GGA-PBEsol gives KAu2 [P6/mmm] a phonon-induced electrical resistivity parallel to the basal plane at 300 K of 8.423 uOhm cm, a phonon-limited electrical resistivity ρ_c at 300 K of 120.4 uOhm cm, an EPC constant λ of 0.269 and an electronic MFP λ_e (T = 300 K) of 18.20 nm.
GGA-PBE predicts that rhombohedral TiBaO3 [R3m, rhombohedral] (+1.5% uniaxial strain parallel to [0001]) has an atomic volume of 13.6 Å³ per atom. When unstrained TiBaO3 (R3m) is measured, the volume is 12.84 Å³/atom (diffraction).
r2SCAN meta-GGA predicts that AlScIn2N4 [R3m] has a theoretical min. direct gap of 2.175 eV.
GGA-PBEsol predicts that TaTiGe2 [R-3m, rhombohedral] has a Debye temperature from elastic constants of 312.3 K.